Simulation summary

We ran GGA-PBE on monoclinic Fe2TeSO8F2 [No. 5] (remark: not the ground state; doubtful) and found that its electron effective mass is 2.70 m_e. When the (110) surface plane of GaAs (gallium arsenide) (4.0-Å-thick slab) is calculated with PBEsol+D3, the ionization potential is 5.08 eV. Experiment gives it an ionisation energy of 5.56 eV ((110) face). We ran mBJ on CuPt-ordered InAlP2 [R3m] and found that its calculated band gap is 2.12 eV. Experiment gives In0.5Al0.5P (zincblende random alloy, F-43m) a smallest direct gap of 2.6 eV (film, low-temperature optical absorption). When a neutral As vacancy (V_As) (next to 3 Al and 1 Ga) in trigonal Al2GaAs3 [No. 156] (supercell of 24 atoms) is calculated with r²SCAN, the mean outward shift of the defect site's first shell of neighbours is -0.159 Å and the largest shift of a host atom is 0.575 Å. We ran GGA-PBEsol on a neutral N vacancy (V_N) (site 3 of 3) in trigonal Sc5YN6 [No. 164] (supercell of 36 atoms) and found that its density of states within about 0.4 eV of the Fermi level is 0.137 states/eV per atom. When a neutral P vacancy (site 1 of 4) in InGa3P4 [R3m] (32-atom cell, from the pure elements) is calculated with PBE+D3 (remark: doubtful: it includes the strain energy of another functional's geometry), the formation energy is 3.16 eV. We ran HSE03 on the (010) surface plane of orthorhombic SnS (tin monosulfide) [No. 62] (4.0-Å-thick slab) and found that its calculated band gap is 1.68 eV. As measured, bulk SnS (Pnma) has a band gap of 1.1 eV. When a (11-20)-oriented trigonal Al6NiPt3 surface [No. 156] (4.2-Å-thick slab) is calculated with GGA-PBE (remark: doubtful: it includes the strain energy of another functional's geometry), the surface energy is 1.50 J/m2. When a (11-20)-oriented rhombohedral ordered AlP0.5As0.5 surface [No. 160] (13.8-Å-thick slab) is calculated with revTPSS, the calculated smallest direct gap is 1.262 eV. When cubic AlLiC [No. 216] is calculated with GGA-PBEsol, the density is 2.607 g/cm³ and the mean distance from Al to its 4 nearest neighbours is 2.118 Å. When a 2D sheet of monoclinic ordered Ge0.5Si0.5P [No. 8] (N = 3 layers) is calculated with PBE+D3 (remark: doubtful), the electron affinity is 4.12 eV. We ran GGA-PBEsol on a 2D sheet of Sc4Sb4Se8TeS3 (remark: doubtful) and found that its electron affinity is 3.86 eV. When the (11-20) surface of Pb3Si5 [R3m] (10.7 Å film) is calculated with r2SCAN+rVV10, the work function is 4.59 eV. We ran GGA-PBEsol on TiSb2 [I4/mcm] (remark: doubtful: the average over energy may be far from the value at the Fermi level itself, and can even change the other way) and found that its density of states within about 0.4 eV of the Fermi level is 0.438 states/eV per atom. When a neutral O vacancy in reidite (ZrSiO4) [I41/a] (24-atom cell, from the pure elements) is calculated with SevenNet-l3i5+D3(BJ) (machine-learned potential), the formation energy is 5.97 eV. We ran GGA-PBEsol on In incorporated on the Pb sublattice (In_Pb) in hexagonal PbGe3 [No. 186] (sublattice concentration 1/8) and found that its lattice constant a is 4.191 Å, its lattice constant c is 14.04 Å, its mean distance from the doped site to its 4 nearest neighbours is 2.588 Å and its change in volume per atom is -0.925 %. We ran DFT-LDA on a 2D sheet of monoclinic SnZrSe4 [No. 10] (1-layer) and found that its cleavage energy is 0.31 J/m2. We ran SevenNet-0 (machine-learned potential) on tetragonal zircon bismuth vanadate and found that its volume is 14.9 Å³/atom. Experimentally, it has a volume of 14.63 Å³/atom (diffraction). We ran PBE+D3 on epsilon-indium monoselenide and found that its volume is 29.8 Å³/atom. We ran r²SCAN on monoclinic Al6P2As3Sb [No. 8] and found that its lattice constant a is 6.952 Å, its lattice constant b is 12.04 Å, its lattice constant c is 6.606 Å, its density is 3.425 g/cm³, its mean distance to the nearest neighbour is 2.429 Å and its β of the conventional cell is 90.00 °. We ran HSE on a 2D sheet of tetragonal WS3 (tungsten trisulfide) [No. 130] (N = 3 layers) and found that its calculated smallest direct gap is 1.580 eV. We ran GGA-PBEsol on a 2D sheet of ordered Hf0.5Zr0.5S3 and found that its ionization potential is 5.90 eV. When monoclinic ordered Ge0.25Si0.75O2 [No. 5] is calculated with SevenNet-0 (machine-learned potential), the volume is 15.4 Å³/atom. We ran GGA-PBE on Ba3Sr2Ta2Nb2O15 [P3m1] and found that its hole mass (harmonic mean over directions) is 1.473 m_e.